Calculated properties

HISS predicts that Sb on the Bi site (site 2 of 2) in Bi₂Sn₂KRb (P3m1) (site fraction 1/8) has a calculated widest gap near the Fermi level of 0.350 eV and a calculated gap between filled and empty levels of 0.350 eV.

HSE06 predicts that a neutral F interstitial in AlSeO₄F (P-1) (28-site supercell) has a calculated widest gap near the Fermi level of 3.187 eV, a calculated gap between filled and empty levels of 3.187 eV, a net spin moment of the cell of 1 μB and a largest spin moment on one atom of 0.637 μB.

HSE06 gives a neutral Au-on-Rb antisite in RbK3Au2P2 (Pm) (32-atom cell) a calculated widest gap near the Fermi level of 1.542 eV and a calculated gap between filled and empty levels of 1.542 eV.

HISS predicts that N substituting for O in Mg2SiO4 (I-42d) (1 in 24) has a calculated widest gap near the Fermi level of 4.530 eV, a calculated gap between filled and empty levels of 4.530 eV, a net spin moment of the cell of 1 μB and a largest spin moment on one atom of 0.624 μB. As measured, undoped Mg2SiO4 (Pnma) has an optical gap of 8.4 eV (optical absorption and reflectivity).

PBEsol gives P on the S site (4-fold site) in CdPb₂S₃ (Imm2) (site fraction 1/15) a calculated widest gap near the Fermi level of 0.254 eV and a calculated gap between filled and empty levels of 0.000 eV.

LDA gives a neutral Ca-site vacancy in Ca₃GeN₃ (R-3) (28-site supercell) (remark: doubtful) a calculated widest gap near the Fermi level of 0.351 eV.

HSE06 predicts that Cd₃Mg₃Se₂Te₄ (P3m1) has a calculated widest gap near the Fermi level of 1.745 eV and a calculated gap between filled and empty levels of 1.745 eV.

PBEsol predicts that I on the Br site in a sheet of At₂Br (site fraction 1/12) has a calculated widest gap near the Fermi level of 1.052 eV and a calculated gap between filled and empty levels of 1.052 eV.